Simulation summary

Compound & Space group & System & Theory & Remark & Top optical phonon [cm-1] & lab value \\
\hline
Mg2C3 & Pnnm & -3.6% biaxial strain in the (001) plane, other dimensions held & GGA-PBEsol & without LO-TO splitting & 1808 & - \\
dry ice (carbon dioxide) & - & at 2 GPa & rVV10 & without LO-TO splitting & 2309 & CO2 (alpha-CO2 (cubic), Pa-3): highest zone-centre phonon = 2344 cm⁻¹ (film, 65 K, infrared transmission spectroscopy) \\
Ti4AuC2Sb & P-6m2 & - & GGA-PBEsol & without LO-TO splitting & 618 & - \\
Br$_2$Cl$_2$Pt & P2/m & - & r2SCAN+D3(BJ) & doubtful; without LO-TO splitting & 331 & - \\
Sc$_4$Se$_3$Si & I4/mmm & -1% uniaxial strain along [100] & r²SCAN & without LO-TO splitting & 366 & - \\
AsGa$_5$PSb$_3$ & R3m & -0.8% biaxial strain in the (10-10) plane & GGA-PBEsol & without LO-TO splitting & 344 & - \\
CdMg$_3$STe$_3$ & R3m & - & PBEsol+D3(BJ) & without LO-TO splitting & 323 & - \\
ScHAt2 & P63/mmc & on the lattice of YHAt2 & PET-MAD-S 1.6+D3(BJ) (machine-learned potential) & without LO-TO splitting & 838 & - \\